- ScNbSe₆, sheet: DFT-PBEsol calculated E_g 0.00 eV
- Hf₂SnPbSi₄O₁₆ (Imm2, orthorhombic): DFT-PBE mean separation ⟨d⟩ between lead and its 6 closest neighbors 2.154 Å
- orthorhombic iron tetraboride, (0 1 0) facet, 10.5 Å film: DFT-PBEsol (remark: doubtful) WF 5.83 eV
- TaMoS₄ (P6̄m2, hexagonal), phosphorus incorporated on the sulfur sublattice (next to 3 Mo), 1 in 16: MACE-MPA-0 (machine-learned potential) (remark: doubtful: it includes the strain energy of another functional's geometry) energy of substitution 1.30 eV
- hafnium(III) nitride (P6₃/mmc, hexagonal), (101̄0) facet, 13.6 Å film: DFT-PBE surface energy per unit area 2.04 J/m^2
- YIn₂AlN₄ (Cm, monoclinic): DFT-PBEsol density 6.978 g/cm³, mean NN distance 2.256 Å, mean separation ⟨d⟩ between indium and its 6 closest neighbors 2.320 Å
- NiAg₃ (Pm3̄m, cubic): WC avg. Fermi velocity v_F 4.938 10⁵ m/s
- MgFe2O4 (Fd-3m): MACE-MPA-0 (machine-learned potential) (remark: not the ground state) mean atomic volume 11.4 A^3/atom; vs experimental value: volume 10.43 Å³/atom (diffraction)
- LiP₅ (Pna2₁, orthorhombic), silicon incorporated on the phosphorus sublattice (site 5 of 5), 1 in 20: DFT-PBE total spin magnetic moment of the cell 1 μ_B, largest local magnetic moment (spin contribution) 0.199 μ_B
- TaW₂ (Fmmm, orthorhombic): DFT-PBEsol formation energy per atom -0.07 eV per atom
- vanadium metal (Im3̄m, cubic), substitutional tantalum, 1 in 32: DFT-PBEsol (remark: doubtful: it includes the strain energy of another functional's geometry) energy of substitution 0.24 eV
- La2SbBi (R-3m): PET-OMat-S (machine-learned potential) mean atomic volume 36.0 A^3/atom